crystal; space group; system; measured; method; remark; result
Co₆SiGe; #225; -; -; PET-OMat-S (machine-learned potential); -; "shear modulus (Hill average) 57.17 GPa; Young's modulus (Hill average) 153.5 GPa; highest zone-centre vibration of the computed cell 308.3 cm⁻¹; energy of mixing from Co3Ge and Co3Si in the Pm-3m structure 7.485 meV/atom; Poisson's ratio (Hill average) 0.343; longitudinal speed of sound in a polycrystal 5.276 km/s"
CsRbLi₂Se₂; #99; -; -; DFT-PBEsol; doubtful: two programs disagree under PBEsol; birefringence (extraordinary less ordinary index) -0.065
tungsten pentafluoride (WF₅); #15; -; WF5 (C2/m): formation enthalpy -1457 kJ/mol, or -2.517 eV/atom (alkaline hydrolysis calorimetry); rVV10; -; formation energy -2.6 eV/atom
beta-RbCuC₂; -; -; volume 24.47 Å³/atom (diffraction); SCAN; -; volume 25 Å³/atom
HgSc₄As₄Se; #160; -; -; hybrid DFT (HSE06); -; formation energy -1.0 eV/atom
TaNbAsP; #25; -; -; PET-OMAD-S (machine-learned potential); -; lowest optical phonon at the zone centre (negative if imaginary) 63.24 cm⁻¹
Cu₃InSnSe₂; #166; -; -; PET-OMat-S (machine-learned potential); without LO-TO splitting; highest zone-center phonon frequency 259 cm-1
Rb₂Li₄PSb; #25; -; -; PBEsol+D4; -; formation energy -0.5 eV/atom
CaGeCl₄; #12; -; -; HSE06+BSE; -; "binding energy of the lowest direct exciton 0.578 eV; energy of the lowest bright exciton 3.529 eV; refractive index at 589 nm with excitons 2.147"
Ge3C; P3m1; -; -; DFT-PBEsol; without LO-TO splitting; highest zone-center phonon frequency 604 cm-1
Ti₆Ga₂O; #225; -; -; PET-OMAD-S (machine-learned potential); -; volume 14 Å³/atom
WPdNi; Cmcm; -; -; DFT (LDA); -; density of states within about 0.2 eV of the Fermi level 0.649 states/eV per atom
As₂CuO₄; #130; -; -; HISS; not the ground state; theoretical band gap 3.0 eV
SnGe₃Si₆; #160; +1.2% (0001) biaxial strain; -; DFT (r2SCAN); -; strain normal to the (0001) plane -0.445 %
TiSTe; #156; -; -; r2SCAN+rVV10; -; lowest optical phonon at the zone centre (negative if imaginary) 20.56 cm⁻¹
Ba₂ScSbO₆; #225; +0.75% (001) biaxial strain; -; optB88-vdW; -; volume 15 Å³/atom
InGaBP₃; #44; -; -; DFT (r2SCAN); -; mean electron effective mass 0.34 m_e
ScRhPdCd; #216; -; -; DFT (LDA); -; "density of states within about 0.2 eV of the Fermi level 0.540 states/eV per atom; mean Fermi velocity 3.791 10⁵ m/s"
Ba2SrPbPt2O6; Cm; +1.6% biaxial strain in the (010) plane; -; DFT-PBEsol; -; "energy relative to the unstrained cell 4.840 meV/atom; mean in-plane stress, positive in tension 2.867 GPa"
scandium(III) selenide (Sc₂Se₃); #164; -; -; r2SCAN+D3(BJ); -; volume 24 Å³/atom
BaScTe₂F; #123; -; -; PET-MAD-S 1.6 (machine-learned potential); -; "elastic constant C44 26.42 GPa; Poisson's ratio (Hill average) 0.239; longitudinal speed of sound in a polycrystal 4.301 km/s; transverse speed of sound in a polycrystal 2.518 km/s; elastic Debye temperature 271.8 K"
In₄NP₂As; #25; -; -; DFT-PBEsol; without LO-TO splitting; highest zone-center phonon frequency 393 cm-1
niobium diarsenide (NbAs₂); #12; +1% (001) biaxial strain; unstrained NbAs2 (C2/m): volume 18.01 Å³/atom (295 K, diffraction); optPBE-vdW; -; volume 19 Å³/atom
K2Na2Cu4TeSe3; Cm; -; -; hybrid DFT (HSE06); -; volume 23 Å³/atom